Simulation summary

We ran PBE on CoPd (space group P-3m1) and found that its ρ_calc is 10.31 g/cm³, its mean nearest-neighbour distance is 2.558 Å, its cell parameter a is 2.675 Å, its c-axis lattice parameter is 12.89 Å and its average distance from the Co site to its 12 nearest neighbors is 2.600 Å.

When monoclinic ordered Sn₀.₂₅Ge₀.₅Si₀.₂₅O₂ (space group C2/m, No. 12) is calculated with PBE+D3(BJ) (remark: doubtful: it includes the strain energy of another functional's geometry), the formation energy from the elements is -1.79 eV per atom.

When tetragonal ordered CrS₀.₅Se₀.₅ (space group P4mm, No. 99) is calculated with LDA, the V/N is 16.7 Å3/atom.

We ran PW91 on Ti8Si7Ge (space group Fmmm) and found that its average DOS within approximately ±0.4 eV of the Fermi level is 0.598 states/eV per atom.

We ran MACE-MPA-0 (machine-learned potential) on Hf2MoTi2N5 (space group Imm2) and found that its wavenumber of the lowest-lying optical phonon at the Brillouin zone centre (negative if imaginary) is -83.94 cm-1.

We ran PBE+D3(BJ) on trigonal CdHgTe₃Zn (space group P3m1, No. 156) and found that its V/N is 33.5 Å3/atom.

We ran PBE+U on rhombohedral CoLiMn₃O₈ (space group R-3m, No. 166) and found that its formation energy from the elements is -1.80 eV per atom.

When rhombohedral NSeZr₂ (space group R-3m, No. 166) is calculated with r²SCAN, the average DOS within approximately ±0.2 eV of the Fermi level is 0.395 states/eV per atom and the mean Fermi speed is 5.207 10⁵ m/s.

When WHfO4 (space group P2/c) is calculated with LDA (remark: doubtful: it includes the strain energy of another functional's geometry), the formation energy from the elements is -2.89 eV per atom.

When rhombohedral Cl₃GeI₃InTl (space group R3m, No. 160) ((0001) in-plane biaxial strain of -2%) is calculated with rev-vdW-DF2, the E_strained − E_unstrained is 3.438 meV atom⁻¹ and the average in-plane stress (tensile positive) is -0.773 GPa.

When B2 CoFe (space group Pm-3m) is calculated with RPBE (remark: doubtful), the mean Fermi speed is 4.509 10⁵ m/s.

We ran LDA on hexagonal ordered AlSe₀.₅S₀.₅ (space group P-6m2, No. 187) (remark: without LO-TO splitting) and found that its highest-frequency Γ mode without LO–TO splitting is 491 cm-1.

We ran PBEsol on trigonal CoNi₂Si₆ (space group P-3m1, No. 164) and found that its average DOS within approximately ±0.2 eV of the Fermi level is 0.177 states/eV per atom.

When tetragonal Mn₆N₂NiPt (space group P4/mmm, No. 123) is calculated with LDA, the formation energy from the elements is -0.36 eV per atom.

We ran r2SCAN0 on monoclinic ordered Sc₀.₅Al₀.₅N (space group Cm, No. 8) (+3% uniaxial deformation along [001]) and found that its computed energy band gap is 5.39 eV.

When NiMn2SnO6 (space group R3) (+1.5% biaxial strain in the (0001) plane) is calculated with MS2, the net magnetic moment μ is 0.60 Bohr magnetons per atom.

When tetragonal Al₂Ga₄P₃Sb₃ (space group P-4m2, No. 115) (+2.4% uniaxial deformation along [110]) is calculated with GLLB-SC, the electron band mass is 0.08 m₀.

We ran HSE06 on orthorhombic ordered Hf₀.₅Ti₀.₅VO₄ (space group Imm2, No. 44) ((001) in-plane biaxial strain of +0.8%) and found that its largest single-site spin moment (m_max) is 0.789 μ_B.

When orthorhombic AlAs₃Ga₂ (space group Imm2, No. 44) (-0.8% uniaxial deformation along [010]) is calculated with GFN1-xTB (tight binding), the E_strained − E_unstrained is 0.379 meV atom⁻¹ and the uniaxial tensile stress (negative in compression) is -0.664 GPa.

When CoVO4 (space group Cmmm) is calculated with PBE, the cell parameter a is 6.233 Å, the lattice parameter b is 6.317 Å, the c-axis lattice parameter is 2.840 Å, the ρ_calc is 5.164 g/cm³, the mean nearest-neighbour distance is 1.885 Å and the smallest first-neighbour distance of oxygen is 1.873 Å.

When InAuS3 (space group Cc) (-0.75% biaxial strain in the (001) plane) is calculated with PBEsol, the electron band mass is 0.69 m₀.

When 2H-Si₀.₅Ge₀.₅ (-1.5% uniaxial deformation along [11-20]) is calculated with Tersoff (force field), the wavenumber of the lowest-lying optical phonon at the Brillouin zone centre (negative if imaginary) is 126.6 cm-1.

When hexagonal AlFe₁₂V₃ (space group P-6m2, No. 187) is calculated with PBE, the net magnetic moment μ is 1.08 Bohr magnetons per atom.

When a free-standing 2D crystal of NbS₄V (uniaxial Δa/a_0 = -2%, with a the shortest lattice vector) is calculated with PBE, the in-plane strain perpendicular to the loading direction is 0.657 %.

When tetragonal SiO₂ (silica) (space group I4₁/amd, No. 141) is calculated with LDA (remark: doubtful: it includes the strain energy of another functional's geometry), the relative energy vs. the P1 polymorph is 10.13 meV atom⁻¹.

When rhombohedral GaInO₃ (space group R32, No. 155) ((0001) in-plane biaxial strain of +2.4%) is calculated with PBE, the cell parameter a is 5.473 Å, the c-axis lattice parameter is 13.84 Å, the ρ_calc is 6.452 g/cm³, the mean nearest-neighbour distance is 2.081 Å, the smallest first-neighbour distance of oxygen is 2.035 Å and the longest O bond length in the first coordination shell is 2.141 Å.

We ran PBEsol on trigonal ordered In₀.₅Ga₀.₅AlS₃ (space group P-3m1, No. 164) and found that its electron band mass is 0.44 m₀.

We ran PBE on B2 LiMg (space group Pm-3m) (at 1.5 GPa) and found that its computed energy band gap is 0.00 eV.

We ran revPBE+D3(BJ) on hexagonal FH₄N (space group P6₃mc, No. 186) and found that its computed energy band gap is 6.49 eV.

When orthorhombic CaO₃Pt (space group Cmcm, No. 63) is calculated with LDA, the V/N is 11.0 Å3/atom. As measured, it has a volume of 11.40 Å³/atom (diffraction).

We ran PET-OMat-S (machine-learned potential) on monoclinic B₂CoFe (space group P2₁/m, No. 11) (-1.5% uniaxial deformation along [010]) and found that its V/N is 7.8 Å3/atom.

We ran PBE on monoclinic ZnP₂O₆ (zinc metaphosphate) (space group C2/c, No. 15) (shear strain of +4.5% between the [001] and [010] directions) and found that its E_strained − E_unstrained is 3.500 meV atom⁻¹ and its τ_shear is 2.071 GPa.